[GGA-PBE] orthorhombic GeSnO4 (space group No. 65): D_calc = 6.365 g/cm3, mean nearest-neighbor separation = 1.952 Å, lattice parameter along the a axis = 6.524 Å, lattice constant b = 6.637 Å, unit-cell parameter c = 3.077 Å, mean distance d_avg of the 6 nearest atoms from the Sn site = 2.064 Å
[r²SCAN] monoclinic MgZnFe2F10 (space group No. 5) (remark: not the ground state): D_calc = 3.784 g/cm3, mean nearest-neighbor separation = 1.916 Å, lattice parameter along the a axis = 8.465 Å, lattice constant b = 6.100 Å, unit-cell parameter c = 7.438 Å, angle β between the conventional lattice vectors a and c = 116.6 °
[r²SCAN] H3Cu2O3Cl (space group R-3m), +1.6% biaxial strain in the (10-10) plane (remark: doubtful: the cell's symmetry or starting geometry may have kept it from a lower structure): D_calc = 3.708 g/cm3, smallest first-neighbour distance of copper = 1.956 Å, longest Cu bond length in the first coordination shell = 2.149 Å, lattice strain Δd/d0 of the (10-10) planes = -1.943 % [measured: unstrained H3Cu2O3Cl (paratacamite, R-3m): density = 3.74 g/cm³]
[GGA-PBEsol] tetragonal AuAl3 (space group No. 139): D_calc = 7.129 g/cm3, mean nearest-neighbor separation = 2.838 Å, lattice parameter along the a axis = 4.014 Å, unit-cell parameter c = 8.035 Å, mean distance d_avg of the 12 nearest atoms from the Al site = 2.839 Å
[GGA-PBEsol] GdCu5 (space group P6/mmm): D_calc = 9.099 g/cm3, mean nearest-neighbor separation = 2.543 Å, lattice parameter along the a axis = 4.982 Å, unit-cell parameter c = 4.032 Å, avg. 1NN shell distance (Cu site) = 2.481 Å [measured: a = 5.017, c = 4.129 Å (X-ray diffraction)]
[GGA-PBEsol] tetragonal RbLaZr2S6 (space group No. 123): D_calc = 4.129 g/cm3, mean nearest-neighbor separation = 2.657 Å, lattice parameter along the a axis = 4.943 Å, unit-cell parameter c = 9.863 Å, mean distance d_avg of the 6 nearest atoms from the Zr site = 2.488 Å
[GGA-PBEsol] hexagonal MnSb (space group No. 194), started as wurtzite: D_calc = 5.936 g/cm3, mean nearest-neighbor separation = 2.663 Å, lattice parameter along the a axis = 4.613 Å, unit-cell parameter c = 5.365 Å, shortest interatomic distance involving Mn = 2.663 Å [measured: density = 6.9 g/cm³ (hexagonal, 298 K), a = 4.13, c = 5.786 Å (B8_1)]
[GGA-PBE] tetragonal Ag7MnAs4 (space group No. 111): D_calc = 7.304 g/cm3, mean nearest-neighbor separation = 2.572 Å, lattice parameter along the a axis = 6.358 Å, unit-cell parameter c = 6.240 Å, avg. 1NN shell distance (Ag site) = 2.818 Å
[GGA-PBEsol] cubic TiS2 (space group Fd-3m): D_calc = 3.347 g/cm3, mean nearest-neighbor separation = 2.407 Å, lattice parameter along the a axis = 9.615 Å, mean distance d_avg of the 6 nearest atoms from the Ti site = 2.407 Å [measured: TiS2 (P-3m1): density = 3.28 g/cm³]
[GGA-PBEsol] rhombohedral SnC (space group No. 160): D_calc = 6.813 g/cm3, mean nearest-neighbor separation = 2.178 Å, lattice parameter along the a axis = 3.557 Å, unit-cell parameter c = 95.94 Å, mean distance d_avg of the 4 nearest atoms from the Sn site = 2.179 Å
[GGA-PBE] Heusler Ni2MnGe (space group Fm-3m): D_calc = 8.309 g/cm3, mean nearest-neighbor separation = 2.514 Å, lattice parameter along the a axis = 5.807 Å, mean distance d_avg of the 8 nearest atoms from the Ge site = 2.514 Å [measured: a = 5.822 Å (L2_1 Heusler, cubic, 300 K, x-ray diffraction)]
[GGA-PBE] trigonal PTaC2 (space group No. 156): D_calc = 6.724 g/cm3, mean nearest-neighbor separation = 1.959 Å, lattice parameter along the a axis = 3.160 Å, unit-cell parameter c = 13.47 Å, avg. 1NN shell distance (P site) = 1.937 Å
[GGA-PBEsol] rhombohedral Sr2CaGa3Sn3H3 (space group No. 146): D_calc = 5.236 g/cm3, lattice parameter along the a axis = 7.605 Å, unit-cell parameter c = 14.88 Å, mean distance d_avg of the 3 nearest atoms from the Sn site = 2.651 Å
[r²SCAN] tetragonal Ba3HfPb2O9 (space group No. 123): D_calc = 8.289 g/cm3, mean nearest-neighbor separation = 2.286 Å, lattice parameter along the a axis = 4.250 Å, unit-cell parameter c = 12.74 Å, mean distance d_avg of the 6 nearest atoms from the Pb site = 2.136 Å
[DFT-LDA] B2 CoAl: D_calc = 6.508 g/cm3, mean nearest-neighbor separation = 2.424 Å, lattice parameter along the a axis = 2.799 Å, mean distance d_avg of the 8 nearest atoms from the Co site = 2.424 Å [measured: density = 6.14 g/cm³ (B2, from lattice parameters), a = 2.86 Å (CsCl type)]
[GGA-PBE] orthorhombic TaW3O8 (space group No. 47): D_calc = 10.36 g/cm3, mean nearest-neighbor separation = 2.000 Å, lattice parameter along the a axis = 2.751 Å, lattice constant b = 7.073 Å, unit-cell parameter c = 7.088 Å, mean distance d_avg of the 6 nearest atoms from the W site = 2.040 Å
[rev-vdW-DF2] monoclinic InBN2 (space group No. 12): D_calc = 5.704 g/cm3, mean nearest-neighbor separation = 1.626 Å, lattice parameter along the a axis = 12.35 Å, lattice constant b = 2.795 Å, unit-cell parameter c = 5.614 Å, angle β between the conventional lattice vectors a and c = 112.7 °
[GGA-PBEsol] monoclinic Ga2B2AsSb3 (space group No. 6): D_calc = 5.801 g/cm3, mean nearest-neighbor separation = 2.285 Å, lattice parameter along the a axis = 6.543 Å, lattice constant b = 3.895 Å, unit-cell parameter c = 6.754 Å, angle β between the conventional lattice vectors a and c = 90.05 °
[PBE+D3(BJ)] monoclinic Hf4Se3S5 (space group No. 8), Cm order with 50% unlike pairs: D_calc = 6.781 g/cm3, mean nearest-neighbor separation = 2.567 Å, lattice parameter along the a axis = 12.63 Å, lattice constant b = 7.294 Å, unit-cell parameter c = 5.909 Å, angle β between the conventional lattice vectors a and c = 90.40 °
[PBE+D3(BJ)] LiYNCl (space group R3m): D_calc = 3.798 g/cm3, mean nearest-neighbor separation = 2.378 Å, lattice parameter along the a axis = 3.518 Å, unit-cell parameter c = 17.78 Å, mean distance d_avg of the 3 nearest atoms from the Y site = 2.236 Å
[rVV10] hexagonal MoAsBr (space group No. 187): D_calc = 6.618 g/cm3, mean nearest-neighbor separation = 2.660 Å, lattice parameter along the a axis = 3.228 Å, unit-cell parameter c = 13.94 Å, mean distance d_avg of the 3 nearest atoms from the As site = 2.631 Å
[r²SCAN] hexagonal ZnMg3 (space group No. 194): D_calc = 2.946 g/cm3, mean nearest-neighbor separation = 2.947 Å, lattice parameter along the a axis = 6.135 Å, unit-cell parameter c = 4.782 Å, mean distance d_avg of the 12 nearest atoms from the Mg site = 3.027 Å [measured: ZnMg3 (amorphous): density = 2.65 g/cm³ (metallic glass)]
[GGA-PBE] NaNbOH3 (space group P-1), at 6 GPa: D_calc = 3.773 g/cm3, mean nearest-neighbor separation = 1.930 Å, smallest first-neighbour distance of sodium = 2.072 Å, longest Na bond length in the first coordination shell = 2.385 Å, change in cell volume = -17.07 %
[GGA-PBEsol] cubic BaSnO3 (space group Pm-3m), +1.5% uniaxial strain along [110]: D_calc = 7.144 g/cm3, mean nearest-neighbor separation = 2.232 Å, smallest first-neighbour distance of oxygen = 2.055 Å, longest O bond length in the first coordination shell = 2.074 Å, ⟨ε⊥⟩ = -0.341 % [measured: unstrained BaSnO3 (cubic, Pm-3m): density = 7.24 g/cm³ (298 K)]